DFT results

When PbPdHo (space group #189) is calculated with r²SCAN, the volume per atom is 22.4 Å³ per atom.
When LaRbO₂ (space group #166) is calculated with r²SCAN, at 300 K with vibrations, the V(300 K) from r2SCAN with phonon contributions is 20.06 Å³ per atom. In experiments on it, the volume is 19.82 Å³/atom (diffraction).
When Rb₃AsSe₄ (space group #161) (temperature: 300) is calculated with Boltzmann equation in PET-MAD, on a structure that the potential relaxed and DFT didn't, the ratio of coherences' conductivity κC to total lattice thermal conductivity at 300 K (Boltzmann equation, machine-learned force field) is 44 %, the relative contribution of four-phonon processes to the scattering of heat-carrying modes at 300 K, from the Boltzmann transport equation with a machine-learned potential is 17 % and the MFP below which phonons contribute 50% of κ_lat at 300 K (ML potential, BTE) is 1.9 nm.
When MgTi2CdC (space group P3m1) is calculated with GGA-PBEsol, the smallest principal value of the phonon-limited resistivity tensor at 300 K is 11.83 μΩ·cm, the ratio of the resistivity along the least conductive direction to that along the most conductive is 3.27, the phonon contribution to the electrical resistivity at 77 K (Ziman formula) is 1.88 μΩ·cm, the temperature coefficient of the phonon-limited resistivity at 300 K is 0.40 % per K, the electron momentum relaxation time at 300 K (Drude model) is 19.1 fs and the Drude plasma frequency ωp from PBEsol is 4.07 eV.